Simulation summary

1. YGaN2 [Pmc21]: GW (G0W0@PBE) calculated bandgap 1.90 eV
2. Li4Cu2Fe2O7 [C2/c]: PBE+U atomic volume 9.7 Å³/atom
3. ordered Hf0.5Zr0.5O2 [P-4m2], -1.6% biaxial strain in the (110) plane: PBEsol calculated bandgap 4.12 eV
4. Al2S3 [R-3c], -1.5% biaxial strain in the (0001) plane: PBE wavenumber of the lowest-lying optical phonon at the Brillouin zone centre (negative if imaginary) 163.7 cm^-1, direction-averaged optical dielectric constant 7.196
5. Nb3MoO6 [R3], +1% biaxial strain in the (0001) plane: rSCAN density of states within about 0.2 eV of the Fermi energy 0.669 states/eV per atom
6. MoVS3Se [P3m1], +1.5% uniaxial strain along [1-100]: vdW-DF2 magnetization M 0.14 μ_B/atom
7. GaAl2As2P [Cm], +2.4% uniaxial strain along [100]: GFN1-xTB (tight binding) strain-induced change in total energy 3.962 meV per atom, uniaxial tensile stress (negative in compression) 2.379 GPa
8. ZrTe2, sheet, +1% uniaxial strain along a shortest lattice vector: PET-OMAD-S (machine-learned potential) strain-induced change in total energy 0.643 meV per atom, uniaxial stress (tension positive) 0.439 N/m
9. PdAgCoIn [P3m1]: PET-OMat-S (machine-learned potential) (remark: without LO-TO splitting) top zone-centre optical mode 216 cm^-1
10. Al3P2As [I-4m2]: GFN1-xTB (tight binding) elastic constant C44 45.46 GPa, ν_H 0.284, estimated Vickers hardness (empirical correlation) 5.256 GPa, polycrystalline longitudinal sound velocity 6.414 km/s, transverse wave speed c_T in a polycrystalline solid 3.521 km/s, θ_D^el 420.4 K
11. Ru3RhAl4 [P4/mmm], P4/mmm order with 33% unlike pairs: LAK (remark: doubtful) density of states within about 0.4 eV of the Fermi energy 0.519 states/eV per atom
12. orthorhombic InS: HSE06+D3(BJ) calculated direct gap E_g,dir 2.306 eV; vs measured: smallest direct gap 2.58 eV (orthorhombic, single crystal, 10 K, optical absorption)